DFT results

Crystal & Symmetry & Case & Method & Remark & Calculated electronic band gap [eV] & experimental value \\
\hline
BaHgPbSe3 & P-6 & at 8 GPa & DFT (PBE) & - & 0.0 & - \\
ordered Ga0.5Al0.5N & P3m1 & -1% (0001) biaxial strain & HSE06 hybrid DFT & - & 4.2 & - \\
Ta2MoHg & Fm-3m & P = 12 GPa & DFT (PBEsol) & - & 0.0 & - \\
GeCl2 & P-3m1 & - & rVV10 & - & 2.3 & - \\
CoNi3Si4 & Pm & at 8 GPa & WC & - & 0.0 & - \\
Sr2SnPbO6 & P4/mmm & at 4 GPa & PBE+D3(BJ) & - & 0.0 & - \\
YbMg2Sb2 & P-3m1 & biaxially strained by +1.5% in the (0001) plane, cell otherwise fixed & HSE06 hybrid DFT & 4f levels left out & 1.1 & - \\
TaNb2Se6 & C2/m & -1.5% biaxial strain in the (001) plane & DFT (PBEsol) & - & 0.0 & - \\
AlBN2 & P3m1 & - & GW (G0W0 from PBE) & - & 5.5 & - \\
Ag3CuIn4 & Pmm2 & - & LAK & - & 0.0 & - \\
NbPtSe2Te2 & P2/m & on the lattice of VPtSe2Te2 & DFT (PBE) & - & 0.0 & - \\
L10 NiZn & P4/mmm & +2% (001) biaxial strain & DFT (PBE) & - & 0.0 & - \\
YAlSe3 & P6_3/mmc & - & HSE06@PBE & - & 1.0 & - \\
Ca2HfRuO6 & P4/mmm & at the lattice parameters of Sr2HfRuO6 & HSEsol & - & 0.0 & - \\
SrSnO3 & P4/mmm & at the lattice parameters of SrTiO3 & GW (G0W0 from PBEsol) & - & 5.3 & unstrained SrSnO3 (perovskite, Pnma): optical gap = 4.06 eV \\
Zn2GeHfO6 & R3 & +1.6% (0001) biaxial strain & DFT (PBEsol) & - & 2.6 & - \\
ZrMoS4 & - & two-dimensional crystal, +2.4% in-plane biaxial strain & GFN1-xTB (tight binding) & - & 0.2 & - \\
ordered Hf0.5Ti0.5O2 & P-4m2 & P = 12 GPa & HSE06 hybrid DFT & - & 4.0 & Hf0.5Ti0.5O2 (orthorhombic, Pbcn): optical gap = 3.42 eV (nanostructure, nanocrystalline sputtered film, allowed indirect transition, optical transmission) \\
BiTi2SbO6 & Cm & - & DFT (PBE) & - & 0.0 & - \\
PtO2 & - & two-dimensional crystal & HSE06@PBE & - & 3.2 & - \\
NdAuSn & P6_3mc & - & DFT (PBE) & - & 0.0 & - \\
InAl2P3 & P3m1 & [1-100] axis strained uniaxially by +1% & GW (G0W0 from PBE) & - & 1.9 & - \\
PbMgSeTe & R3m & - & vdW-DF & - & 0.8 & - \\
Ag4VO4 & I-4 & - & optB88-vdW & - & 0.0 & - \\
TiNbSi2 & Immm & [010] axis strained uniaxially by -1.2% & DFT (PBEsol) & - & 0.0 & - \\
ordered Hf0.75Ti0.25O2 & I-42m & - & DFT (PBE) & - & 3.3 & - \\
Ni4AgCuSn2 & R3m & - & r2SCAN meta-GGA & - & 0.0 & - \\
Mg3Zn5O8 & Pm & Pm order with 46% unlike pairs & HSE06@PBE & - & 3.4 & - \\
KCuCl3 & Pm-3m & - & revPBE+D3(BJ) & - & 0.0 & - \\
ordered InP0.5As0.5 & P-4m2 & - & HSE06 hybrid DFT & - & 0.7 & - \\
monoclinic Nb6C5 & C2/m & +1.2% uniaxial strain along [100] & DFT (PBEsol) & - & 0.0 & unstrained Nb6C5 (phase not stated): band gap = 0 eV (a metal, no gap) \\
chalcopyrite MgSiN2 & - & - & GLLB-SC & - & 6.5 & MgSiN2 (wurtzite-type superstructure, orthorhombic, Pna21): band gap = 5.6 eV (powder, X-ray absorption and emission spectroscopy) \\